With PBE, we obtain for V$_{4}$PdAs (P4/mcc) a formation energy of -0.1 eV/atom.
With PBEsol, we obtain for beta-Si$_{3}$N$_{4}$ (P6$_{3}$/m) (under 5 GPa) a lattice constant a of 7.575 Å, a lattice constant c of 2.894 Å, a density of 3.240 g/cm³, a mean distance to the nearest neighbour of 1.726 Å, a shortest distance from N to its first shell of neighbours of 1.723 Å and a longest distance from N to its first shell of neighbours of 1.731 Å. As measured, Si3N4 (P63/m) at ambient pressure has a = 7.607, c = 2.911 Å and a density of 3.2 g/cm³ (ceramic, hot-pressed, >95% Si3N4).
With HSE06@PBE, we obtain for CdZnSSe (P3m1) ((0001) plane strained biaxially by -1%) a computed band gap of 2.0 eV. In the lab, Cd0.5Zn0.5S0.5Se0.5 (wurtzite, P63mc) shows a band gap of 2.43 eV (film, 300 K, optical transmission).
With rev-vdW-DF2, we obtain for HfWS4 (C2/m) a formation energy of -1.1 eV/atom.
With PET-OMat-S (machine-learned potential), we obtain for α-quartz SiO$_{2}$ ((0001) plane strained biaxially by -1.5%) (remark: without LO-TO splitting) a highest zone-center phonon of 1134 cm-1. As measured, unstrained SiO2 (P3221) has a highest zone-centre phonon of 1157 cm⁻¹ (1.5 K, infrared reflectivity fit).
Calculations on Ge$_{3}$Si$_{3}$N$_{8}$ (Pm) ((100) plane strained biaxially by -2.4%) with PBE yield a longest distance from Si to its first shell of neighbours of 1.761 Å and a strain normal to the (100) plane of 1.922 %.
With PBEsol, we obtain for Ag2Mg2CO (R3m) a density of states within about 0.2 eV of the Fermi level of 0.284 states/eV per atom.
With AM05, we obtain for WGeSi (Amm2) ([010] axis strained uniaxially by -1%) a volume of 14 Å³/atom.
With PBEsol, we obtain for NiInSn (Cm) a computed band gap of 0.0 eV.
With HSEsol, we obtain for Ba3SrTa2O9 (P-3m1) a computed smallest direct gap of 5.056 eV.
With MACE-MPA-0+D3(BJ) (machine-learned potential), we obtain for Ge$_{2}$CO$_{2}$ (I$\bar{4}$m2) a bulk modulus of 99 GPa.
Calculations on MgAg$_{5}$VO$_{6}$ (P$\bar{3}$1c) with PBE+U yield a magnetic moment of 0.0 μB/atom.
With r²SCAN, we obtain for CdSn$_{2}$O$_{3}$ (C2/m) (+2.4% strain along the [010] axis, no transverse cell relaxation) an electron effective mass of 0.45 m_e.
Calculations on Pb4Nb2O9 (P-3m1) with PBE yield an electron effective mass of 0.68 m_e.
Calculations on In3Ga5N8 (P3m1) with r²SCAN yield a lattice constant a of 3.317 Å, a lattice constant c of 21.77 Å, a density of 6.443 g/cm³ and a mean distance to the nearest neighbour of 1.988 Å.
With PBEsol, we obtain for MgZnO$_{2}$ (R3m) ((0001) plane strained biaxially by -1.6%) a computed band gap of 1.6 eV. As measured, MgZnO2 (alloy, P63mc) has a band gap of 4.5 eV (film).
Calculations on rhombohedral CsGeI$_{3}$ with PET-MAD-S 1.6+D3(BJ) (machine-learned potential) yield a volume of 42 Å³/atom. In the lab, it shows a volume of 42.79 Å³/atom (293 K, diffraction).
Calculations on Pb$_{2}$ZrTiO$_{6}$ (Pmm2) ((100) plane strained biaxially by -1%) with LDA yield an energy relative to the unstrained cell of 1.954 meV/atom and a mean in-plane stress, positive in tension of -2.414 GPa.
With PBE, we obtain for PFeO$_{3}$ (P4mm) (under 5 GPa) a magnetic moment of 1.0 μB/atom.
With optB88-vdW, we obtain for Ti$_{2}$Pt$_{3}$SSe$_{9}$ (P3m1) (remark: doubtful: it includes the strain energy of another functional's geometry) a formation energy of -0.6 eV/atom.
Calculations on InFe$_{3}$O$_{6}$ (R3) with PBE+U yield a magnetic moment of 0.5 μB/atom.
Calculations on NiCuCd$_{3}$P$_{10}$ (R3m) with PBE yield a volume of 20 Å³/atom.
With MEAM (force field), we obtain for MnFe2Ni2 (P4/mmm) (-1.5% uniaxial strain along [001]) a volume of 12 Å³/atom.
With GFN1-xTB (tight binding), we obtain for SnSi3C2Ge2 (P3m1) a volume of 17 Å³/atom.
With AM05, we obtain for L10 PtNi (under 4 GPa) (remark: without LO-TO splitting) a highest zone-center phonon of 249 cm-1.
With PBEsol, we obtain for LaAg (Pm$\bar{3}$m) a volume of 26 Å³/atom. Experiment gives it a volume of 26.58 Å³/atom (diffraction).
With PBEsol, we obtain for In$_{4}$PAs$_{2}$Sb (Pm) ((001) plane strained biaxially by +0.75%) an energy relative to the unstrained cell of 1.024 meV/atom and a mean in-plane stress, positive in tension of 0.770 GPa.
With rev-vdW-DF2, we obtain for spinel Mg$_{2}$SiO$_{4}$ an electron effective mass of 0.39 m_e.
With PBE, we obtain for a 2D sheet of CeTe$_{3}$ (biaxial in-plane strain ε = -2%) a largest spin moment on one atom of 0.643 μB.
With PBE+D3(BJ), we obtain for Cd$_{2}$GeZnSe$_{4}$ (Amm2) (under 6 GPa) a density of states within about 0.2 eV of the Fermi level of 0.144 states/eV per atom.
Calculations on ScGaGeO (R$\bar{3}$m) with MACE-MPA-0 (machine-learned potential) (remark: doubtful: it relaxed to a cell whose proportions differ from the given one's by over 8%) yield a formation energy of -1.3 eV/atom.
With PET-OMAD-S (machine-learned potential), we obtain for Ti$_{2}$HfCN$_{2}$ (Immm) (under 16 GPa) a volume of 10 Å³/atom.